Computed values

* magnesium beryllium nitride (MgBe2N2) [P-3m1], at 4.5 GPa: PET-MAD-S 1.6 (machine-learned potential) V/N 7 Å^3/atom [experimental value: MgBe2N2 (P-3m1) at ambient pressure: volume = 7.70 Å³/atom (diffraction)]
* B2 AuY: GGA-PBEsol V/N 22 Å^3/atom [experimental value: volume = 22.54 Å³/atom (diffraction)]
* GaAl2NP2 [P3m1], -1.5% biaxial strain in the (0001) plane: r²SCAN V/N 17 Å^3/atom
* MgZnO2 [R-3m]: PBE+D3(BJ) V/N 10 Å^3/atom
* ordered Ga0.25Sc0.25In0.5N [I-4m2]: r²SCAN V/N 12 Å^3/atom
* titanium aluminide [P-3m1]: EAM (force field) (remark: doubtful: it relaxed to a cell whose proportions differ from the given one's by over 8%) V/N 18 Å^3/atom
* tetragonal germanium dioxide, +0.5% biaxial strain in the (001) plane: PET-OMAD-S (machine-learned potential) V/N 9 Å^3/atom [experimental value: unstrained GeO2 (P42/mnm): volume = 9.20 Å³/atom (diffraction)]
* B11 AuTi: MACE-MPA-0 (machine-learned potential) V/N 17 Å^3/atom [experimental value: AuTi (Pm-3m): volume = 17.23 Å³/atom (diffraction)]
* W-Al compound W2Al3 [I4/mmm]: GGA-PBEsol V/N 15 Å^3/atom
* B19 IrW: GGA-PBE V/N 15 Å^3/atom [experimental value: volume = 14.78 Å³/atom (diffraction)]
* wurtzite zinc selenide, at 2 GPa: GGA-PBE V/N 23 Å^3/atom [experimental value: ZnSe (P63mc) at ambient pressure: volume = 22.39 Å³/atom (diffraction)]
* zinc-blende silicon carbide, +2.4% uniaxial strain along [110]: GGA-PBE V/N 11 Å^3/atom [experimental value: unstrained SiC (F-43m): volume = 10.35 Å³/atom (diffraction)]
* cesium hexachloroplumbate(IV) [Fm-3m], +2.4% biaxial strain in the (001) plane: PET-MAD-S 1.6+D3(BJ) (machine-learned potential) V/N 32 Å^3/atom [experimental value: unstrained Cs2PbCl6 (Fm-3m): volume = 31.57 Å³/atom (diffraction)]
* BGaP2 [P-4m2]: DFT-LDA V/N 15 Å^3/atom
* hcp silver, +3% uniaxial strain along [1-100]: GGA-PBEsol V/N 17 Å^3/atom [experimental value: unstrained Ag (P63/mmc): volume = 17.81 Å³/atom (diffraction)]
* rock-salt scandium nitride, -1.2% biaxial strain in the (001) plane: AM05 V/N 11 Å^3/atom [experimental value: unstrained ScN (Fm-3m): volume = 10.94 Å³/atom (diffraction)]